Simulation summary

We ran r²SCAN+rVV10 on P4SO6 (space group P21/c) (at 3 GPa) and found that its calculated lowest direct bandgap is 3.184 eV.

When Rb2MgIBr3 (space group Immm) (at 1.5 GPa) is calculated with SCAN0, the calculated lowest direct bandgap is 6.045 eV and the median photon energy of the optical transitions is 10.39 eV.

When lead titanium oxide (PbTiO3) (space group Amm2) is calculated with GW (G0W0 from PBE), the calculated lowest direct bandgap is 4.076 eV.

We ran HSE06 on Rb2PbSb2 (space group Ibam) and found that its calculated lowest direct bandgap is 0.897 eV, its Hill shear modulus is 5.34 GPa, its Hill-averaged Young's modulus is 14.19 GPa, its Poisson's ratio from the Hill-averaged bulk and shear moduli is 0.330, its isotropic aggregate VP is 2.154 km/s and its polycrystalline shear wave velocity is 1.086 km/s.

When Cs6OSe2 (space group P-3m1) (at 0.5 GPa) is calculated with r2SCAN, the calculated lowest direct bandgap is 2.414 eV.

We ran HSE06@PBE on W3MoO12 (space group Pmmm) ((010)-plane biaxial strain: -1.6%) and found that its calculated lowest direct bandgap is 1.945 eV.

We ran HSE06+D3 on BaSrBi4O8 (space group Cm) (remark: doubtful: this method may have relaxed the cell to another structure than the given one) and found that its calculated lowest direct bandgap is 4.013 eV.

We ran DSH on Ga2SeS (space group Cm) (-2% uniaxial strain along [100]) (remark: doubtful: the step to a band edge, which was taken from another method's bands, may not hold here) and found that its calculated lowest direct bandgap is 3.018 eV.

We ran TPSSh on Ta2O5 (space group C2/m) (at 12 GPa) and found that its calculated lowest direct bandgap is 3.118 eV and its median photon energy of the optical transitions is 8.268 eV. When Ta2O5 (Amm2) at ambient pressure is measured, the band gap is 4.0 eV (powder, diffuse reflectance).

When BaAsP2 (space group P-1) is calculated with B1WC, the calculated lowest direct bandgap is 1.596 eV.

When W2Mo2Se3Te5 (space group P3m1) (-4.5% (0001) biaxial strain, out-of-plane dimension fixed) is calculated with HSE06@PBE, the calculated lowest direct bandgap is 1.286 eV.

When MgHg2Zn3Te6 (space group Cm) is calculated with LDA, the calculated lowest direct bandgap is 0.313 eV.